Calculated properties

Q: What does AM05 give for cubic Ca₂FeO₆W (space group Fm3̄m) (remark: doubtful: the run may have ended in a false, metastable or unconverged electronic or spin state)?
A: The net magnetization is 0.20 μB/atom.

Q: What does PET-OMAD-S (machine-learned potential) give for rhombohedral Cl₆InNa₃ (space group R3̄)?
A: The atomic volume is 25.3 Å³ per atom.

Q: What does HSE12 give for orthorhombic Au₂Pd₃Ti (space group Cmmm)?
A: The calculated bandgap energy is 0.00 eV.

Q: What does rev-vdW-DF2 give for 1T-HfSe2 (space group P-3m1)?
A: The lowest optical-branch frequency at the BZ center (negative for an imaginary mode) is 96.99 1/cm.

Task: estimate the AM05 result for Ca2HfZr3Ir4 (space group C222) (remark: doubtful: it includes the strain energy of another functional's geometry).
Answer: ΔE_mix vs. I4/mmm CaHf₂Ir₂ and I4/mmm CaZr₂Ir₂ 0.752 meV/atom

Q: What does PBEsol give for tetragonal MoTaW₃ (space group I4mm)?
A: The lowest optical-branch frequency at the BZ center (negative for an imaginary mode) is 105.1 1/cm, the ρph(300 K) in the ab plane is 4.096 μΩ·cm, the ρph(300 K) along c is 4.824 μΩ·cm, the total EPC strength λ is 0.163 and the 300 K electron mean free path is 28.78 nm.

Task: estimate the r2SCAN result for trigonal Mo₄NbRu (space group P3m1).
Answer: calculated bandgap energy 0.00 eV

Q: What does HISS give for TiWPtCu (space group Pmmm)?
A: The N(E) within ~0.2 eV of EF is 0.489 states/eV per atom and the mean magnitude of the group velocity on the Fermi surface is 5.277 10⁵ m/s.

Task: estimate the PBEsol+SOC result for CrNiP (space group P-62m).
Answer: N(E) within ~0.4 eV of EF 0.746 states/eV per atom, max. atomic spin moment ms 2.426 Bohr magnetons and largest magnitude of the atomic orbital moment μL 0.017 Bohr magnetons

Q: What does PBEsol give for tetragonal ordered Mg₀.₅Zn₀.₅Se (space group I4̄2d) (remark: without LO-TO splitting)?
A: The maximum zone-center phonon frequency (no LO-TO splitting) is 290 1/cm.

Q: What does PET-OMat-S (machine-learned potential) give for cubic SnTe₄Zn₃ (space group P4̄3m)?
A: The formation energy per atom is -0.30 eV/atom.

Q: What does BLYP give for trigonal Cu₃In₂Ni (space group P3̄m1) (biaxially strained by +1.2% in the (101̄0) plane)?
A: The N(E) within ~0.2 eV of EF is 0.326 states/eV per atom, the total energy per atom referenced to zero strain is 1.751 meV/atom and the average in-plane stress (tensile positive) is 1.151 GPa.

Q: What does vdW-DF-C09 give for hexagonal Hf₃N (space group P6₃22)?
A: The lowest optical-branch frequency at the BZ center (negative for an imaginary mode) is 83.67 1/cm.

Q: What does PBEsol give for chalcopyrite MgSiP2 (space group I-42d) (on the lattice of CdSiP2)?
A: The lowest optical-branch frequency at the BZ center (negative for an imaginary mode) is 113.1 1/cm.

Task: estimate the rVV10 result for monoclinic AsClSe (space group P2₁/m).
Answer: a-axis lattice constant 6.032 Å, b-axis lattice constant 3.793 Å, c-axis lattice parameter 6.604 Å, ρ 4.163 g/cm³, average nearest-neighbor distance 2.650 Å and conventional unit cell angle β 91.31 deg

Q: What does PET-OMat-S (machine-learned potential) give for rhombohedral ordered SnSe₀.₇₅Te₀.₂₅ (space group R3̄m) (biaxially strained by +1.5% in the (0001) plane)?
A: The atomic volume is 29.3 Å³ per atom.

Task: estimate the PBEsol result for ScAgOSe (space group P4/nmm) (remark: without LO-TO splitting).
Answer: maximum zone-center phonon frequency (no LO-TO splitting) 518 1/cm

Q: What does PBEsol give for YPdAs (space group F-43m)?
A: The atomic volume is 20.8 Å³ per atom.

Q: What does r2SCAN give for Y4CuZn (space group P4/mmm) (on the lattice of Y4AgZn) (remark: without LO-TO splitting)?
A: The maximum zone-center phonon frequency (no LO-TO splitting) is 138 1/cm.

Task: estimate the PBEsol result for orthorhombic CaScZn₄ (space group Pmmm) (biaxially strained by -1% in the (001) plane) (remark: without LO-TO splitting).
Answer: maximum zone-center phonon frequency (no LO-TO splitting) 244 1/cm

Q: What does r2SCAN give for Ta6NiPt (space group Pm-3)?
A: The N(E) within ~0.2 eV of EF is 0.955 states/eV per atom.

Q: What does HSE06 give for WMoSe4 (space group R3m) (on the lattice of WMoS4)?
A: The calculated smallest direct gap is 2.181 eV.
As measured, unstrained WMoSe4 (alloy, P63/mmc) has a smallest direct gap of 1.6 eV (80 K, reflectance).

Task: estimate the MACE-MPA-0 (machine-learned potential) result for cubic ordered Mg₀.₅Zn₀.₅Y (space group Fm3̄m).
Answer: bulk modulus B 44 GPa

Task: estimate the optB86b-vdW result for tetragonal AsCaGeRu₂ (space group I4mm).
Answer: atomic volume 18.1 Å³ per atom